DFT results

Formula; Space group; System; Method; Computed direct band gap [eV]; measured
ordered W0.25Mo0.75O3; #6; -; B3LYP; 3.925; -
Bi3SbS6; -; sheet; PBE; 1.240; -
ordered Ge0.5Si0.5O2; #65; -; r²SCAN; 3.827; -
HfGe2TiO8; Cmmm; -; r²SCAN; 1.840; -
ZnCd2Se3; #156; -1.5% (11-20) biaxial strain; HSE06@PBE; 1.534; unstrained ZnCd2Se3 (alloy, P63mc): band gap 1.99 eV (295 K, photoluminescence)
ordered In0.5Al0.5N; #156; uniaxial strain ε = +1.5% along [1-100]; HSE06@PBE; 2.041; In0.5Al0.5N (alloy, wurtzite, P63mc): optical gap 2.56 eV (film, sputtered on sapphire, degenerate n-type 10^20-10^21 cm-3, Burstein-Moss shifted)
ZrTiO4; Pmma; -1.5% biaxial strain in the (001) plane; PBEsol; 2.310; unstrained ZrTiO4 (alloy, Pbcn): band gap 3.65 eV (diffuse reflectance at room temperature)
MgS; #156; -; PBEsol+D3(BJ); 3.425; -
Mo2WS6; #8; ε = +1.5% along [010], all other strain components zero; HSE06@PBE; 1.774; -
zircon-type ScAsO4; I41/amd; -; HSE06; 5.649; -
ordered Hg0.5Zn0.5Cl2; -; free-standing 2D crystal; HSE06@PBE; 3.763; -
ZrBaS3; #194; -; HSE06+D3(BJ); 0.682; ZrBaS3 (orthorhombic perovskite, Pnma): band gap 1.96 eV (single crystal, 80 K, photoluminescence)
ZrAl2BaO6; #123; -; HSE06@PBE; 4.061; -
TiZrBa2O6; #123; -; PBEsol; 2.037; -
LiCs2SbI6; #225; +0.75% (001) biaxial strain; PBE+D4; 2.039; -
K2ZnSiSe4; I-4; -; HSE06@PBE; 3.071; -
GaInCu2O4; #12; -; LDA; 0.772; -
ZnMg2O3; #156; P3m1-type order, 17% pairs of dissimilar atoms; HSE06@PBE; 3.691; -
CdTe; -; -; PBE0; 1.969; band gap 1.45 eV (cubic)
Mg3SeTe2; #156; +1% biaxial strain parallel to (0001), zero out-of-plane strain; HSE06@PBE; 2.638; -
2H-SiC; P63mc; -; LDA; 3.922; SiC (cubic, F-43m): smallest direct gap 6.0 eV (300 K)
V2O5; #12; same cell size and shape as Ta2O5; PBE0; 2.675; unstrained V2O5 (Pmmn): smallest direct gap 2.3 eV (powder, diffuse reflectance)
TiSi3O8; #81; -; PBE0; 6.924; -
ordered MoS1.5Se0.5; #156; -; PBE+D2; 1.312; -
Mg2Si; Fm-3m; -; HSE06; 2.574; smallest direct gap 2.17 eV (roughly, at 77 K, by reflectivity)
ordered CdS0.25Se0.75; #8; -; PBE0@PBE; 2.049; -
Ga4AlP5; Imm2; -1.5% biaxial strain in the (010) plane, other dimensions held; HSE06@PBE; 2.261; -
MoWSeS2Te; -; free-standing 2D crystal, uniaxial strain ε_xx = +0.8%, x ∥ shortest lattice vector; rSCAN; 1.746; -
Ga2YScN4; #6; -; HSE06; 3.082; -
ordered Hf0.5Zr0.5O2; #119; same cell size and shape as HfTiO4; PBE; 4.430; -
In5AlN6; #157; -; optB88-vdW; 0.265; -
PbAg2SbI; #156; -; HSE06@PBE; 1.145; -